{"compound": "MnFe2Co2", "space_group": "C2/m", "method": "r²SCAN", "net magnetic moment [μB/atom]": 2.53}
{"compound": "nickel platinum fluoride Ni2PtF8", "space_group": "C2/m, no. 12", "system": "(001)-oriented surface, 12.5 Å thick layer", "method": "GGA-PBEsol", "remark": "not the ground state", "electron affinity [eV]": 6.25}
{"compound": "intermetallic La3Pt2NiIn3", "space_group": "P31m, no. 157", "system": "neutral interstitial In, 27 atoms per supercell", "method": "r²SCAN+rVV10", "remark": "doubtful: the average over energy may be far from the value at the Fermi level itself, and can even change the other way", "density of states within about 0.4 eV of the Fermi level [states/eV per atom]": 0.538}
{"compound": "ordered PbSe0.5Te0.5", "space_group": "Pmmn, no. 59", "system": "substitutional Sb impurity at the Te site, on 1 of 8 sublattice sites", "method": "HSE", "computed widest gap near the Fermi level [eV]": 0.293, "computed gap between filled and empty levels [eV]": 0.000, "observed": "undoped PbSe0.5Te0.5 (alloy, Fm-3m): band gap 0.3 eV (300 K, optical gap)"}